Mo5 W2 (#12) / WC / DOS within ~0.2 eV of E_F: 0.575 states/eV per atom
Fe1 Mn1 Pd6 (#123) / WC / DOS within ~0.2 eV of E_F: 0.730 states/eV per atom / spin polarization near the Fermi level: -10.76 % / largest local magnetic moment (spin contribution): 3.746 Bohr magnetons
C4 Ge1 Sn1 Ta4 (#156) / PBEsol / DOS within ~0.2 eV of E_F: 0.300 states/eV per atom
CuGaOTe (P3m1), at 1.5 GPa / PBE / DOS within ~0.2 eV of E_F: 0.479 states/eV per atom / Fermi velocity averaged over the Fermi surface: 4.465 10⁵ m/s
C1 Si1 (#156) / LDA / DOS within ~0.2 eV of E_F: 0.264 states/eV per atom
Ni3 Ru4 (#139) / PBEsol / DOS within ~0.2 eV of E_F: 1.280 states/eV per atom
Fe1 Ni3 (#123) / PBEsol / DOS within ~0.2 eV of E_F: 1.224 states/eV per atom / Fermi velocity averaged over the Fermi surface: 2.677 10⁵ m/s / spin polarization near the Fermi level: -66.73 % / largest local magnetic moment (spin contribution): 2.543 Bohr magnetons / Drude ħω_p (rms average over x, y and z): 6.280 eV / intraband plasma frequency ω_p (E ∥ ab): 6.644 eV [experimental value: Fe1 Ni3 (phase not stated): ordered moment = 2.91 μB (for Fe)]
Br1 Sb1 Tl2 (#187) / LDA / DOS within ~0.2 eV of E_F: 0.323 states/eV per atom
BC8 Ge, at 8 GPa / PBE+D3(BJ) / DOS within ~0.2 eV of E_F: 0.191 states/eV per atom / ΔH relative to the diamond-cubic phase: 12.76 meV atom⁻¹
Ga1 In2 Se1 Te2 (#71), at 1 GPa / r2SCAN+D4 / DOS within ~0.2 eV of E_F: 0.337 states/eV per atom
Cu5 Ni1 Sn2 (#25), +1.2% uniaxial strain along [001] / r2SCAN / DOS within ~0.2 eV of E_F: 0.326 states/eV per atom / uniaxial stress (tension positive): 1.112 GPa
TaZrTiS6, sheet / LDA / DOS within ~0.2 eV of E_F: 0.450 states/eV per atom
Hf1 Si4 Ti2 Zr1 (#47), at 5 GPa / vdW-DF / DOS within ~0.2 eV of E_F: 0.525 states/eV per atom
Hg1 In1 (#166), -2.4% biaxial strain in the (0001) plane / LDA+SOC / DOS within ~0.2 eV of E_F: 0.399 states/eV per atom / Fermi velocity averaged over the Fermi surface: 12.61 10⁵ m/s
Ir1 Pd1 Si4 Ti2 (#6) / LAK / DOS within ~0.2 eV of E_F: 0.466 states/eV per atom
Nb1 S4 Ti1 (#187), +2.25% shear strain between [11-20] and [1-100] / r2SCAN+D3(BJ) / DOS within ~0.2 eV of E_F: 0.472 states/eV per atom / E(ε) − E(0): 1.808 meV atom⁻¹ / shear stress σ_s: 1.315 GPa
FePt (P-6m2) / PBE / DOS within ~0.2 eV of E_F: 0.858 states/eV per atom / Fermi velocity averaged over the Fermi surface: 3.725 10⁵ m/s / spin polarization near the Fermi level: -55.38 % / largest local magnetic moment (spin contribution): 2.864 Bohr magnetons [experimental value: FePt (CuAuI type, P4/mmm): ordered moment = 2.8 μB (for Fe, 300 K, atomically ordered)]
zincblende InBi, -0.8% biaxial strain in the (110) plane / r2SCAN (remark: doubtful) / DOS within ~0.2 eV of E_F: 0.059 states/eV per atom
Ba1 Hg1 (#221), on the lattice of SrHg / PBEsol / DOS within ~0.2 eV of E_F: 0.626 states/eV per atom / Fermi velocity averaged over the Fermi surface: 7.516 10⁵ m/s / Drude ħω_p (rms average over x, y and z): 5.698 eV / product of resistivity and electron mean free path, averaged over directions: 12.07 10⁻¹⁶ Ω m²
Fe2 Ni1 Pt1 (#65), -2% uniaxial strain along [001] / PBEsol / DOS within ~0.2 eV of E_F: 0.631 states/eV per atom / Fermi velocity averaged over the Fermi surface: 4.368 10⁵ m/s / spin polarization near the Fermi level: -46.47 % / largest local magnetic moment (spin contribution): 2.786 Bohr magnetons
B1 HfN / PBE / DOS within ~0.2 eV of E_F: 0.313 states/eV per atom / Fermi velocity averaged over the Fermi surface: 10.66 10⁵ m/s / Drude ħω_p (rms average over x, y and z): 9.104 eV / product of resistivity and electron mean free path, averaged over directions: 6.641 10⁻¹⁶ Ω m² [experimental value: HfN (Fm-3m): plasma energy = 8.01 eV (film, 295 K, Drude-Lorentz fit to published optical spectra)]
Ni1 Si2 Ti1 (#123), +2% biaxial strain in the (001) plane / LDA (VWN) / DOS within ~0.2 eV of E_F: 0.455 states/eV per atom / Fermi velocity averaged over the Fermi surface: 4.370 10⁵ m/s
F1 Li2 (#164) / PBE / DOS within ~0.2 eV of E_F: 0.136 states/eV per atom
MoSi2-type Au₂Al / LDA / DOS within ~0.2 eV of E_F: 0.234 states/eV per atom / Fermi velocity averaged over the Fermi surface: 11.63 10⁵ m/s